DFT results

SnAuScLi (F-43m, No. 216) / r²SCAN+rVV10 (remark: doubtful: it includes the strain energy of another functional's geometry) / formation energy per atom: -0.56 eV atom⁻¹
GaS, two-dimensional crystal, uniaxial ΔL/L_0 = +0.75% along the in-plane direction orthogonal to a shortest lattice vector / GLLB-SC / calculated E_g: 3.95 eV
AgHgAsS3 (Cc), -4.5% biaxial strain in the (001) plane, other dimensions held / LAK / calculated E_g: 1.58 eV; vs measured: unstrained AgHgAsS3 (Cc): optical gap 1.9 eV (at an unstated temperature)
Zn4Mg3O7 (R3m, No. 160) / rigid-ion Morse (force field) / polycrystalline shear modulus in the Voigt-Reuss-Hill approximation: 34.28 GPa / Young's modulus E in the Hill approximation: 94.96 GPa / stiffness matrix element C11: 206.1 GPa / stiffness matrix element C12: 112.0 GPa / stiffness matrix element C13: 94.70 GPa / stiffness matrix element C33: 223.0 GPa
NiAg (Pm-3m) / EAM (force field) / cell volume per atom: 14.5 Å^3/atom
MgCd5S2Se4 (P3m1, No. 156) / PET-OMat-S (machine-learned potential) / stiffness matrix element C44: 14.34 GPa / Hill-averaged Poisson ratio: 0.347 / polycrystalline longitudinal sound velocity: 3.789 km/s / aggregate shear-wave velocity V_S: 1.835 km/s / θ_D^el: 201.9 K
NiPtGe2 (Pmc21, No. 26), ε_[010] = -2.4%, uniaxial / DFT-PBEsol / longest Ge bond length in the first coordination shell: 2.918 angstrom / ⟨ε_⊥⟩: 0.827 %
GaBi2ScO6 (R3, No. 146) / DFT-PBEsol / calculated E_g^dir: 3.121 eV